First-principles data

vdW-DF-C09 predicts that Ni3ZnAl2 (P4/mmm) (remark: doubtful: it includes the strain energy of another functional's geometry) has a ΔHf of -0.5 eV/atom.
AM05 gives Hf2Zn3Al3 (Pmmm) (remark: doubtful: it includes the strain energy of another functional's geometry) a ΔHf of -0.4 eV/atom. As measured, Hf2Zn3Al3 (alloy, Pm-3m) has a formation enthalpy of -360.8 kJ/mol (300 K, direct drop calorimetry).
HSE06+D3(BJ) predicts that W3MoS8 (P-6m2) (remark: doubtful: it includes the strain energy of another functional's geometry) has a ΔHf of -1.0 eV/atom.
BLYP gives La2AgP2O (C2/m) (remark: doubtful: it includes the strain energy of another functional's geometry) a ΔHf of -1.7 eV/atom.
DFT-r2SCAN predicts that TiRuAl (Amm2) has a ΔHf of -0.5 eV/atom.
DFT-PBEsol gives Al2GaPAs2 (Imm2) a ΔHf of -0.4 eV/atom.
rev-vdW-DF2 predicts that CdSn3O4 (P4mm) has a ΔHf of -1.3 eV/atom.
HSE06+D3(BJ) gives C7H3F2N (P2_1/m) a ΔHf of -0.2 eV/atom.
r²SCAN+rVV10 predicts that V2CrTe6 (C2/m) has a ΔHf of -0.4 eV/atom.
SevenNet-l3i5 (machine-learned potential) predicts that In3GaAl2Sb6 (C222) has a ΔHf of -0.1 eV/atom.
DFT-r2SCAN predicts that Na2BeGeP2 (P3m1) has a ΔHf of -0.5 eV/atom.
DFT-r2SCAN predicts that LuMnRuGe2 (I-4m2) has a ΔHf of -0.6 eV/atom.
DFT-r2SCAN predicts that Ga3SbAs4 (P3m1) has a ΔHf of -0.2 eV/atom.
MS1 predicts that Ba2IrZnO6 (Fm-3m) (remark: doubtful: it includes the strain energy of another functional's geometry) has a ΔHf of -1.8 eV/atom.
rev-vdW-DF2 predicts that AgAuCl4 (silver tetrachloroaurate) (C2/m) has a ΔHf of -0.5 eV/atom.
DFT-r2SCAN gives Co4AgCu (Amm2) a ΔHf of 0.2 eV/atom.